Calculated properties

Within MS2, rhombohedral LiAuTaBr$_6$ [R3] is found to have a density of states within about 0.2 eV of the Fermi level of 0.642 states/eV per atom. Within PBE0@PBE, ST12 C is found to have a computed band gap of 6.96 eV. As measured, C (diamond, Fd-3m) has a band gap of 5.47 eV. SiGe [P-3m1] (+2.4% biaxial strain in the (11-20) plane) was studied in PET-OMat-S (machine-learned potential) (remark: without LO-TO splitting), where its highest zone-center phonon frequency equals 457 cm⁻¹. In the lab, Si0.5Ge0.5 (diamond-type random alloy, Fd-3m) shows a highest zone-centre phonon of 490 cm⁻¹ (film, 300 K, Raman scattering). trigonal ordered Cd$_{0.5}$Hg$_{0.5}$S$_{0.5}$Te$_{0.5}$ [P3m1] was studied in Stillinger-Weber (force field), where its shear modulus (Hill average) equals 20.67 GPa, its Young's modulus (Hill average) equals 54.63 GPa, its elastic constant C11 equals 78.80 GPa, its elastic constant C12 equals 39.47 GPa, its elastic constant C13 equals 34.35 GPa and its elastic constant C33 equals 85.62 GPa. Within rVV10, NiBN2 [P-6m2] (remark: doubtful) is found to have a mean Fermi velocity of 3.633 10⁵ m/s. tetragonal PbTi$_2$ZrO$_6$ [P4/mmm] was studied in DFT-PBEsol (remark: doubtful: it includes the strain energy of another functional's geometry), where its formation energy equals -2.66 eV per atom. Within SevenNet-l3i5+D3(BJ) (machine-learned potential), Al4Se3S [P3m1] is found to have a formation energy of -0.72 eV per atom. Within PBE+U, orthorhombic BaNi$_2$Si$_2$O$_7$ [Cmcm] is found to have a formation energy of -2.63 eV per atom. tetragonal ordered PbZr$_{0.5}$Ti$_{0.5}$O$_3$ [P4mm] (-3% [110] uniaxial strain) was studied in DFT-PBE, where its volume equals 14.6 Å³ per atom. hexagonal Au$_3$Ag$_3$Sn$_2$ [P-6m2] was studied in DFT-PBEsol, where its density of states within about 0.2 eV of the Fermi level equals 0.264 states/eV per atom. monoclinic LaPb$_2$TaO$_6$ [C2/m] (biaxially strained by -1.5% in the (001) plane) was studied in DFT-PBE, where its computed smallest direct gap equals 1.984 eV. Within DFT-PBEsol, Fe3CoMn3 [Cm] (-1% biaxial strain in the (100) plane) (remark: doubtful) is found to have a density of states within about 0.2 eV of the Fermi level of 1.518 states/eV per atom, an energy relative to the unstrained cell of 3.135 meV/atom and a mean in-plane stress, positive in tension of -5.066 GPa. chalcopyrite AgInSe$_2$ was studied in rSCAN, where its computed band gap equals 0.30 eV. When AgInSe2 (I-42d) is measured, the band gap is 1.24 eV (chalcopyrite, 300 K). Rb2KVF6 [Fm-3m] was studied in PBE+U, where its density of states within about 0.2 eV of the Fermi level equals 0.753 states/eV per atom, its spin polarisation near the Fermi level equals 100 % and its largest spin moment on one atom equals 1.905 μB. tetragonal LaZnPO [P4/nmm] was studied in DFT-PBE (remark: without LO-TO splitting), where its highest zone-center phonon frequency equals 436 cm⁻¹. Within revPBE, hexagonal ordered Ta$_{0.5}$Nb$_{0.5}$Co$_2$ [P-6m2] (spin-polarized, FM) is found to have a density of states within about 0.4 eV of the Fermi level of 1.403 states/eV per atom, a spin polarisation near the Fermi level of -7.00 % and a largest spin moment on one atom of 0.550 μB. monoclinic La$_2$ScAlO$_6$ [C2/m] was studied in DFT-PBEsol (remark: doubtful: it includes the strain energy of another functional's geometry), where its formation energy equals -3.68 eV per atom. Within PET-MAD-S 1.6 (machine-learned potential), Sc3InN4 [C2/m] (C2/m order with 46% unlike pairs) is found to have a volume of 11.7 Å³ per atom. A nanosheet of SnTiSe$_4$ was studied in AM05, where its work function equals 5.65 eV. PbZrNAs [P3m1] was studied in DFT-PBEsol (remark: doubtful: it includes the strain energy of another functional's geometry), where its formation energy equals -0.51 eV per atom. NaLiTa2O6 [Fm-3m] was studied in MACE-MPA-0+D3(BJ) (machine-learned potential), where its lowest optical phonon at the zone centre (negative if imaginary) equals -239.4 cm⁻¹. trigonal Cd$_6$S$_2$Se$_3$Te [P31m] (+2.4% [0001] uniaxial strain) was studied in MACE-MPA-0 (machine-learned potential), where its energy relative to the unstrained cell equals 3.015 meV/atom and its uniaxial stress, positive in tension equals 1.373 GPa. Within PET-MAD-S 1.6+D3(BJ) (machine-learned potential), rhombohedral BiSbSe$_3$ [R3m] is found to have a shear modulus (Hill average) of 20.93 GPa, a Young's modulus (Hill average) of 52.74 GPa, an elastic constant C11 of 75.75 GPa, an elastic constant C12 of 22.38 GPa, an elastic constant C13 of 23.28 GPa and an elastic constant C33 of 47.50 GPa. LiSbS2 [R-3m] (on the lattice of LiSbSe2) was studied in DFT-PBEsol, where its lowest optical phonon at the zone centre (negative if imaginary) equals -99.53 cm⁻¹.